DFT (PBE) predicts that VCr2Re9B4 (vanadium chromium rhenium boride) (space group Amm2, orthorhombic) has a unit-cell edge length a of 14.28 Å, a b-axis lattice constant of 2.927 Å and a lattice parameter c of 9.246 Å.

DFT (PBEsol) gives Ba3SrTa2O9 (barium strontium tantalum oxide) (space group P-3m1, trigonal) (+1% (11-20) biaxial strain) a unit-cell edge length a of 5.977 Å, a lattice parameter c of 7.651 Å, a mass density of 7.113 g/cm³, a nearest-neighbor distance averaged over all atoms of 2.179 Å, a shortest center-to-vertex distance in the Ba coordination polyhedron of 2.872 Å and a first-shell Ba bond distance (max.) of 3.008 Å. When unstrained Ba3SrTa2O9 (P-3m1) is measured, a = 5.95, c = 7.47 Å (powder).

DFT (PBE) gives Cu2NiSe3 (copper nickel selenide) (space group P-6m2, hexagonal) (pressure: 4.5 GPa) a unit-cell edge length a of 3.930 Å, a lattice parameter c of 16.94 Å, a mass density of 6.195 g/cm³, a nearest-neighbor distance averaged over all atoms of 2.326 Å, a shortest center-to-vertex distance in the Se coordination polyhedron of 2.269 Å and a first-shell Se bond distance (max.) of 2.434 Å.

r2SCAN+D3(BJ) gives Sb2SeTe2 (space group R3m, rhombohedral) (uniaxial strain ∥ [11-20]: +2%) a unit-cell edge length a of 4.197 Å, a lattice parameter c of 29.91 Å, a mass density of 6.230 g/cm³, a nearest-neighbor distance averaged over all atoms of 2.938 Å, a shortest center-to-vertex distance in the Sb coordination polyhedron of 2.796 Å and a first-shell Sb bond distance (max.) of 3.182 Å.

DFT (PBE) predicts that RuCoPdNi (space group Pmmm) (-1.5% biaxial strain in the (001) plane) has a unit-cell edge length a of 3.484 Å, a b-axis lattice constant of 3.718 Å, a lattice parameter c of 3.944 Å, a mass density of 10.57 g/cm³, a nearest-neighbor distance averaged over all atoms of 2.548 Å and a shortest center-to-vertex distance in the Ni coordination polyhedron of 2.548 Å.

DFT (PBEsol) gives zinc silicate-II a unit-cell edge length a of 7.033 Å, a lattice parameter c of 6.437 Å, a mass density of 4.648 g/cm³, a nearest-neighbor distance averaged over all atoms of 1.737 Å, a shortest center-to-vertex distance in the O coordination polyhedron of 1.648 Å and a first-shell O bond distance (max.) of 1.648 Å. As measured, it has a = 7.007, c = 6.464 Å (diffraction structure refinement). As measured, Zn2SiO4 (willemite, R-3) has a density of 4 g/cm³ (specific gravity).

DFT (PBE) gives TaFeCaPbO6 (space group F-43m, cubic) (pressure: 6 GPa) (remark: doubtful) a unit-cell edge length a of 7.740 Å, a mass density of 8.310 g/cm³, a nearest-neighbor distance averaged over all atoms of 2.071 Å, a shortest center-to-vertex distance in the O coordination polyhedron of 1.894 Å, a first-shell O bond distance (max.) of 1.975 Å and a volumetric change of -3.030 %.

DFT (PBEsol) gives ordered Sn0.5Ge0.25Si0.25O2 (space group P-4m2, tetragonal) a unit-cell edge length a of 5.834 Å, a lattice parameter c of 8.276 Å, a mass density of 2.747 g/cm³ and a nearest-neighbor distance averaged over all atoms of 1.709 Å.

DFT (PBE) gives LaSH (space group P4/nmm) a unit-cell edge length a of 4.072 Å, a lattice parameter c of 6.582 Å, a mass density of 5.234 g/cm³ and a nearest-neighbor distance averaged over all atoms of 2.653 Å.

DFT (PBE) gives ordered Ba0.5Ca0.5TiO3 (space group P4mm, tetragonal) (uniaxial strain ∥ [110]: +2%) a unit-cell edge length a of 3.952 Å, a lattice parameter c of 8.186 Å, a mass density of 4.795 g/cm³, a nearest-neighbor distance averaged over all atoms of 2.055 Å, a shortest center-to-vertex distance in the Ca coordination polyhedron of 2.553 Å and a first-shell Ca bond distance (max.) of 2.826 Å.

DFT (PBEsol) gives ZnCr2O4 (zinc chromite) (space group I41/amd, tetragonal) a unit-cell edge length a of 5.895 Å, a lattice parameter c of 8.156 Å, a mass density of 5.469 g/cm³, a nearest-neighbor distance averaged over all atoms of 1.961 Å, a shortest center-to-vertex distance in the Cr coordination polyhedron of 1.979 Å and a first-shell Cr bond distance (max.) of 1.983 Å. When it is measured, a = 5.889, c = 8.317 Å (6.9 K, synchrotron X-ray powder diffraction). When ZnCr2O4 (cubic spinel, Fd-3m) is measured, the density is 5.3 g/cm³ (specific gravity).

rVV10 gives CoGeH3 (space group Cmcm, orthorhombic) (pressure: 4 GPa) a unit-cell edge length a of 3.139 Å, a b-axis lattice constant of 12.45 Å, a lattice parameter c of 4.450 Å, a mass density of 5.141 g/cm³, a nearest-neighbor distance averaged over all atoms of 1.432 Å and a mean Ge-site bond distance (CN = 15) of 2.600 Å.

DFT (PBE) gives Dy11V4Hg9 (space group Cmmm) a unit-cell edge length a of 14.73 Å, a b-axis lattice constant of 21.47 Å and a lattice parameter c of 3.742 Å.

DFT (PBEsol) predicts that a two-dimensional structure of HfVSe4 (hafnium vanadium selenide) has a unit-cell edge length a of 3.514 Å, a b-axis lattice constant of 6.103 Å, a nearest-neighbor distance averaged over all atoms of 2.540 Å, a vertical distance between the top and bottom atoms of 3.228 Å, a shortest center-to-vertex distance in the Hf coordination polyhedron of 2.626 Å and a first-shell Hf bond distance (max.) of 2.629 Å.

DFT (PBE) predicts that Sb2RuFeO6 (space group C2/m, monoclinic) (pressure: 20 GPa) has a unit-cell edge length a of 5.637 Å, a b-axis lattice constant of 5.213 Å, a lattice parameter c of 7.491 Å, a mass density of 7.502 g/cm³, a nearest-neighbor distance averaged over all atoms of 1.924 Å and a shortest center-to-vertex distance in the Fe coordination polyhedron of 1.840 Å.

DFT (PBEsol) predicts that ordered Ga0.75Al0.25As0.5Sb0.5 (space group Pmm2, orthorhombic) has a unit-cell edge length a of 4.177 Å, a b-axis lattice constant of 4.178 Å, a lattice parameter c of 11.78 Å, a mass density of 5.084 g/cm³ and a nearest-neighbor distance averaged over all atoms of 2.525 Å.

DFT (PBE) predicts that the Mn-Co-Ni compound MnCoNi2 (space group Pmmm, orthorhombic) (uniaxial strain ∥ [001]: -1.5%) has a unit-cell edge length a of 2.506 Å, a b-axis lattice constant of 3.586 Å, a lattice parameter c of 4.962 Å, a mass density of 8.613 g/cm³, a nearest-neighbor distance averaged over all atoms of 2.453 Å and a shortest center-to-vertex distance in the Co coordination polyhedron of 2.481 Å.

DFT (PBEsol) gives ordered Ga0.5Al0.5P (space group P3m1, trigonal) (pressure: 0.5 GPa) a unit-cell edge length a of 3.837 Å, a lattice parameter c of 6.316 Å, a mass density of 3.271 g/cm³, a nearest-neighbor distance averaged over all atoms of 2.353 Å, a shortest center-to-vertex distance in the P coordination polyhedron of 2.352 Å and a first-shell P bond distance (max.) of 2.369 Å.

PBE+D3(BJ) gives MoSeTe (space group P-3m1, trigonal) (-3.6% (0001) biaxial strain) a unit-cell edge length a of 3.264 Å, a lattice parameter c of 13.44 Å, a mass density of 8.101 g/cm³, a nearest-neighbor distance averaged over all atoms of 2.576 Å, a shortest center-to-vertex distance in the Mo coordination polyhedron of 2.516 Å and a first-shell Mo bond distance (max.) of 2.695 Å.

DFT (PBE) gives cubic PTO a unit-cell edge length a of 3.969 Å, a mass density of 8.050 g/cm³, a nearest-neighbor distance averaged over all atoms of 2.149 Å, a shortest center-to-vertex distance in the Ti coordination polyhedron of 1.984 Å and a first-shell Ti bond distance (max.) of 1.984 Å. In the lab, it shows a = 3.96 Å (cubic perovskite). In the lab, PbTiO3 (tetragonal, P4mm) shows a density of 7.95 g/cm³ (single crystal, 293 K).

DFT (PBEsol) gives HfGeSi4O12 (space group C2, monoclinic) (pressure: 9 GPa) (remark: doubtful) a unit-cell edge length a of 7.896 Å and a first-shell O bond distance (max.) of 1.756 Å.

DFT (PBEsol) predicts that MgCdF4 (space group Cmmm) (+1.5% biaxial strain in the (010) plane) has a unit-cell edge length a of 7.060 Å, a b-axis lattice constant of 6.919 Å, a lattice parameter c of 3.290 Å, a mass density of 4.396 g/cm³, a nearest-neighbor distance averaged over all atoms of 2.061 Å and a shortest center-to-vertex distance in the Mg coordination polyhedron of 2.009 Å.

DFT-LDA gives Ta3B2Si (space group P-3m1, trigonal) (uniaxial strain ∥ [0001]: +0.8%) a unit-cell edge length a of 3.231 Å, a lattice parameter c of 8.809 Å, a mass density of 12.35 g/cm³, a nearest-neighbor distance averaged over all atoms of 2.302 Å, a shortest center-to-vertex distance in the Ta coordination polyhedron of 2.219 Å and a first-shell Ta bond distance (max.) of 2.289 Å.

DFT-LDA predicts that Au4O3S3 (space group C2, monoclinic) (+2% (001) biaxial strain) has a unit-cell edge length a of 11.05 Å, a b-axis lattice constant of 4.586 Å, a lattice parameter c of 8.395 Å, a mass density of 9.315 g/cm³, a nearest-neighbor distance averaged over all atoms of 2.107 Å and a shortest center-to-vertex distance in the Au coordination polyhedron of 2.005 Å.

DFT (PBEsol) gives TiRuIrAl (space group P4mm) (at 6 GPa) a unit-cell edge length a of 3.015 Å, a lattice parameter c of 5.944 Å, a mass density of 11.32 g/cm³, a nearest-neighbor distance averaged over all atoms of 2.580 Å, a shortest center-to-vertex distance in the Ir coordination polyhedron of 2.604 Å and a first-shell Ir bond distance (max.) of 3.015 Å.

DFT (PBEsol) predicts that Nb2CrCN2 (space group Immm, orthorhombic) (+3.6% (001) biaxial strain) has a unit-cell edge length a of 3.174 Å, a b-axis lattice constant of 4.437 Å, a lattice parameter c of 8.953 Å, a mass density of 7.318 g/cm³, a nearest-neighbor distance averaged over all atoms of 2.134 Å and a shortest center-to-vertex distance in the N coordination polyhedron of 2.113 Å.

DFT (PBEsol) gives TlCu4Se3 (thallium copper selenide) (space group P4/mmm, tetragonal) (uniaxial strain ∥ [001]: -1%) a unit-cell edge length a of 3.848 Å, a lattice parameter c of 9.999 Å, a mass density of 7.798 g/cm³, a nearest-neighbor distance averaged over all atoms of 2.536 Å, a shortest center-to-vertex distance in the Tl coordination polyhedron of 3.337 Å and a first-shell Tl bond distance (max.) of 3.337 Å. When unstrained TlCu4Se3 (P4/mmm) is measured, a = 3.976 Å (300 K, powder X-ray diffraction).

DFT (PBE) predicts that WS3 (tungsten trisulphide) (space group P6/mmm, hexagonal) has a unit-cell edge length a of 9.109 Å, a lattice parameter c of 4.681 Å, a mass density of 4.148 g/cm³, a nearest-neighbor distance averaged over all atoms of 2.346 Å and a minimum nearest-neighbour distance for W of 2.340 Å.

DFT (PBE) predicts that InGaCdO4 (space group R3m) has a unit-cell edge length a of 3.431 Å, a lattice parameter c of 27.43 Å, a mass density of 6.429 g/cm³, a nearest-neighbor distance averaged over all atoms of 2.067 Å, a shortest center-to-vertex distance in the O coordination polyhedron of 1.950 Å and a first-shell O bond distance (max.) of 2.260 Å.

r2SCAN meta-GGA predicts that ordered BaHf0.75Zr0.25S3 (space group P-1, triclinic) (uniaxial strain ∥ [001]: -1%) has a unit-cell edge length a of 7.042 Å, a b-axis lattice constant of 7.073 Å, a lattice parameter c of 9.866 Å, a mass density of 5.274 g/cm³, a nearest-neighbor distance averaged over all atoms of 2.642 Å and a shortest center-to-vertex distance in the Ba coordination polyhedron of 3.149 Å.

PBE+U predicts that LuMo2FeO8 (lutetium molybdenum iron oxide) (space group P1, triclinic) has a unit-cell edge length a of 5.142 Å, a b-axis lattice constant of 5.789 Å and a lattice parameter c of 9.842 Å.

DFT (PBEsol) gives a two-dimensional structure of BO2N (-0.5% in-plane uniaxial strain perpendicular to the shortest lattice vector) a unit-cell edge length a of 2.334 Å, a b-axis lattice constant of 2.736 Å, a nearest-neighbor distance averaged over all atoms of 1.434 Å, a vertical distance between the top and bottom atoms of 2.622 Å, a shortest center-to-vertex distance in the O coordination polyhedron of 1.370 Å and a first-shell O bond distance (max.) of 1.497 Å.